DFT results

crystal, space group, method, atomic volume [Å3/atom], experimental value
cubic ZnMg₃O₄, "P4̄3m, cubic", vdW-DF3-opt1, 12, -
ReB2-type ruthenium diboride, "P6₃/mmc, hexagonal", HSEsol, 9, RuB2 (Pmmn): volume = 8.97 Å³/atom (diffraction)